Simulation summary

BaCa₂Bi₃ (P6₃/mcm) by rev-vdW-DF2 => formation energy from the elements -0.82 eV atom⁻¹
VF2 (Pa-3) by DFT (r2SCAN) => formation energy from the elements -3.03 eV atom⁻¹
Ti₃Ta₄W₁₂Ru₄Os₄Sn₃ (Amm2) by DFT (r2SCAN) => formation energy from the elements -0.28 eV atom⁻¹
TlCuHfS3 (Pnma) by DFT (r2SCAN) => formation energy from the elements -1.14 eV atom⁻¹
Ca11Bi2O11 (I4/mmm) by rev-vdW-DF2 => formation energy from the elements -2.82 eV atom⁻¹
CdGa4ON4 (P63mc) by DFT (r2SCAN) => formation energy from the elements -0.73 eV atom⁻¹
Mg₃Te₂I₂ (P-3m1) by r2SCAN+rVV10 => formation energy from the elements -1.10 eV atom⁻¹
GaHf₄Ge₃Te₄ (P-42m) by DFT (r2SCAN) => formation energy from the elements -0.74 eV atom⁻¹
Ni2V2TeSeBr4 (P3m1) by DFT (r2SCAN) => formation energy from the elements -0.87 eV atom⁻¹
Tc3Ge (P63/mmc), no spin by DFT (r2SCAN) => formation energy from the elements 0.06 eV atom⁻¹
LaSn₃ (R-3m) by DFT-LDA => formation energy from the elements -0.60 eV atom⁻¹; vs experimental value: LaSn3 (AuCu3 type, Pm-3m): formation enthalpy = -253 kJ/mol (298 K, calorimetry)
LaFe₆Pd₂TlSb₂₄ (Fd-3) by DFT (PBEsol) => formation energy from the elements -0.26 eV atom⁻¹
Li₂CuTiO₄ (C2/m) by r2SCAN+U => formation energy from the elements -2.30 eV atom⁻¹
ScCm₇Mo₆O₃₀ (R-3) by r2SCAN+U => formation energy from the elements -2.82 eV atom⁻¹
LiBaAsSe3 (P-3) by r2SCAN+D3 => formation energy from the elements -1.22 eV atom⁻¹
SrBe4TcO7 (P63mc) by r2SCANh => formation energy from the elements -2.81 eV atom⁻¹
K₂PdC₂ (P-3m1) by DFT (r2SCAN) => formation energy from the elements -0.06 eV atom⁻¹
Mn₃GeO₈ (Pmmm) by hybrid DFT (HSE06) => formation energy from the elements -1.64 eV atom⁻¹
1T-TiSe₂ by r2SCAN+D4 => formation energy from the elements -1.31 eV atom⁻¹
AgCuIn₂S₄ (R3m) by DFT (r2SCAN) => formation energy from the elements -0.54 eV atom⁻¹
LiSi (Fd-3m) by DFT (r2SCAN) => formation energy from the elements 0.14 eV atom⁻¹; vs experimental value: LiSi (I41/a): formation enthalpy = -37 kJ/mol (at 298 K, from hydrogen sorption equilibria)
Sr3LaCuMn2O9 (Cm) by r2SCAN+U => formation energy from the elements -2.62 eV atom⁻¹
Sr3LaO4 (Pm-3m) by DFT (PBEsol) => formation energy from the elements -2.80 eV atom⁻¹
LiTb₃Ir₂ (P-3m1) by DFT (r2SCAN) => formation energy from the elements -0.73 eV atom⁻¹